Calculated properties

Calculations on the (101) facet of scandium telluride (ScTe4) in P4/mcc, no. 124 (9.7 Å thick film) with DFT-r2SCAN yield an E_vac − E_CBM of 4.83 eV.

Calculations on the (010) facet of CaCuBi intermetallic in Pnma, no. 62 (11.5 Å thick film) with PBEsol+D3(BJ) yield an E_vac − E_CBM of 3.13 eV.

Calculations on the (001) facet of cesium silver chloride (Cs2AgCl) in Cmcm, no. 63 (4.9 Å thick film) with HISS yield an E_vac − E_CBM of 1.65 eV.

Calculations on a 2D slab of lanthanum tin iodide (La2SnI2) in P-3m1, no. 164 (N = 3 layers) with r²SCAN+D3(BJ) yield an E_vac − E_CBM of 4.20 eV.

With DFT (LDA), we obtain for the (110) facet of strontium ruthenium hydride (Sr2RuH6) in Fm-3m, no. 225 (10.6 Å thick film) an E_vac − E_CBM of 2.34 eV.

With HSE12, we obtain for the (100) facet of C1 Cl2 Eu2 N2 in C2/m, no. 12 (4.7 Å thick film) an E_vac − E_CBM of 1.34 eV.

Calculations on the (001) facet of cesium vanadium sulfide (CsVS2) in C2/c, no. 15 (10.3 Å thick film) with DFT-PBEsol yield an E_vac − E_CBM of 3.64 eV.

Calculations on the (010) facet of Cl1 Cu1 In2 Se3 in Cm, no. 8 (8.2 Å thick film) with DFT-r2SCAN yield an E_vac − E_CBM of 4.46 eV.

Calculations on the (010) facet of scandium sesquitelluride (Sc2Te3) in Immm, no. 71 (14.4 Å thick film) with DFT-PBEsol yield an E_vac − E_CBM of 4.66 eV.

With WC, we obtain for the (110) facet of chalcopyrite silver indium diselenide (8.6 Å thick film) an E_vac − E_CBM of 4.61 eV.

As measured, GeSe (Pnma) has an electron affinity of 4.27 eV (ionisation energy less the band gap). Calculations on a sheet of GeSe in R-3m (4 layers) with WC yield an E_vac − E_CBM of 4.17 eV.

With rev-vdW-DF2, we obtain for the (010) facet of Ge2 Se1 Te1 in Cm, no. 8 (10.1 Å thick film) an E_vac − E_CBM of 4.34 eV.

Calculations on a 2D slab of cadmium(II) chloride (CdCl2) in R-3m, no. 166 (N = 5 layers) with rev-vdW-DF2 yield an E_vac − E_CBM of 4.67 eV.

With DFT-HSE06, we obtain for the (11-20) facet of Cd3 Mg1 S2 Se2 in R3m, no. 160 (6.3 Å thick film) an E_vac − E_CBM of 3.60 eV.

With HISS, we obtain for the neutral Sc vacancy (V_Sc) (next to 2 I and 4 S) in a sheet of Br1 I1 S2 Sc2 (calculated in a cell of 36 atoms) (remark: doubtful) an E_vac − E_CBM of 6.81 eV.

Calculations on the (100) facet of rubidium palladium hydride (Rb2PdH4) in P42/mnm, no. 136 (11.6 Å thick film) with AM05 yield an E_vac − E_CBM of 0.99 eV.